DFT-HSE06 gives Mg4PtCu3 in P4/mmm an E_f of -0.3 eV/atom.
PET-OMat-S (machine-learned potential) predicts that Mo3MnAl2C2 in P3m1 has a frequency of the lowest Γ-point optical mode (negative values denote imaginary frequencies) of 74.43 cm^-1.
DFT-PBEsol predicts that Mn3FeCo2 in P4/mmm has a DOS near EF (about ±0.2 eV) of 0.963 states/eV per atom, a near-EF spin polarization of 78.56 %, a highest spin moment of any atom of 2.675 μB, a magneto-crystalline anisotropy energy per atom (positive values indicate an easy axis) of -0.007 meV atom⁻¹, a MAE density (easy axis if positive) of -0.108 MJ/m³ and a μ_orb of the most magnetic element of 0.015 μB.
WC predicts that Ta5Sb in Cmmm (remark: doubtful: it includes the strain energy of another functional's geometry) has an E_f of 0.0 eV/atom.
r2SCAN+SOC gives HfPd2In in P4/mmm an atomic volume of 18 Å³/atom.
DFT-r2SCAN gives In2GaP3 in Immm an E_f of 0.0 eV/atom.
DFT-PBEsol gives Co5Ge in Cmmm a net spin moment of 1.0 μB/atom.
OFR2 gives Li2SrCrO4 in I-42m a net spin moment of 0.2 μB/atom.
TM gives 2H-ScCuO2 in P63/mmc a calculated band gap of 2.3 eV. Measurements on ScCuO2 (phase not stated) find an optical gap of 3.3 eV.
LDA (VWN) gives SrBi2S4 in R-3m a calculated direct band gap of 0.952 eV.
rev-vdW-DF2 predicts that Ni3Tl2Se2 in R-3m has an E_f of -0.2 eV/atom.
DFT-PBEsol predicts that RbTaBr6 in R-3m has an arithmetic mean of the Voigt and Reuss shear moduli of 3.10 GPa, a Hill-averaged Young's modulus of 8.35 GPa, an elastic stiffness c11 of 9.24 GPa, an elastic stiffness c12 of 7.09 GPa and an elastic stiffness c13 of 7.61 GPa.
DFT-PBEsol predicts that YbFeIn5 in P4/mmm (remark: not the ground state) has an E_f of -0.2 eV/atom.
DFT-r2SCAN predicts that Sr2PtCd3Ga4 in P-4m2 (on the lattice of Sr2PtZn3Ga4) has an avg. NN distance rNN of 2.703 Å and an avg. 1NN shell distance (Cd site) of 2.586 Å.
DFT-PBEsol gives V5W2 in R-3m an atomic volume of 14 Å³/atom.
SCAN predicts that SnPt4S4Se6 in P3m1 (remark: doubtful: the gap is so narrow that the bands may be crossed or inverted) has a calculated direct band gap of 0.875 eV.
DFT-r2SCAN predicts that Pb2Cd6S7Se in P3m1 has a median optical transition energy E_med of 5.312 eV.
PET-MAD-S 1.6 (machine-learned potential) gives Ga5N3PAs in Imm2 a bulk elastic modulus of 128 GPa.
DFT-PBEsol gives Fe4Se5 in Cmcm (remark: not the ground state) a calculated band gap of 0.0 eV.
DFT-r2SCAN gives CaAs4 in P21/c a transverse sound velocity vt of the polycrystalline aggregate of 2.121 km s⁻¹ and a Debye temperature from elastic constants of 234.5 K.
DD-r2SCANH predicts that CS2 in Pbcn has a calculated band gap of 5.7 eV.
DFT-r2SCAN gives Nb2Os3Sn2 in R3m (uniaxial [0001] strain of -2%) a median optical transition energy E_med of 2.896 eV, an E_strained − E_unstrained of 6.650 meV atom⁻¹ and a longitudinal stress in uniaxial tension (+) or compression (−) of -5.987 GPa.
DFT-r2SCAN predicts that GdOCl in P4/nmm (uniaxial [001] strain of +1.5%) has a highest spin moment of any atom of 6.754 μB, an E_strained − E_unstrained of 0.437 meV atom⁻¹ and a longitudinal stress in uniaxial tension (+) or compression (−) of 0.695 GPa.
MS-B86bl gives AuSe2Br6 in P-1 (remark: doubtful: it includes the strain energy of another functional's geometry) an E_f of 0.0 eV/atom.
SevenNet-0 (machine-learned potential) predicts that InGa6Sb5As2 in R3m (+3% equibiaxial strain in (0001), other strain components zero) has an E_strained − E_unstrained of 14.77 meV atom⁻¹ and a direction-averaged in-plane stress σip (positive for tension) of 2.506 GPa.
DFT-PBEsol gives cubic perovskite TlMnF3 (uniaxial [001] strain of -1%) a mass per unit volume of 7.081 g/cm³, an avg. NN distance rNN of 2.270 Å, a min. Tl–1NN distance of 2.965 Å, a maximum distance from Tl to its first-shell neighbors of 2.984 Å and an average transverse strain of 0.325 %. In experiments on unstrained TlMnF3 (cubic perovskite, Pm-3m), the density is 6.79 g/cm³.
SevenNet-0 (machine-learned potential) gives Cs2Zn2BiP in P-6m2 (remark: without LO-TO splitting) a highest Γ-point phonon frequency of 203 cm^-1.
rev-vdW-DF2 gives S in P21/c an atomic volume of 25 Å³/atom. Measurements on S (Fddd) find a volume of 25.32 Å³/atom (diffraction).
HSE06+D3(BJ) gives Cd2Al2Te4Se in P-3m1 a calculated direct band gap of 1.064 eV.
EAM (force field) predicts that MgFePd6 in Cmcm has an atomic volume of 15 Å³/atom.
DFT-PBEsol predicts that MgTi2O4 in Cmcm ((001) plane strained biaxially by -3%) has an atomic volume of 9 Å³/atom.
DFT-PBEsol predicts that Nb5Cr in Cmmm has an atomic volume of 16 Å³/atom.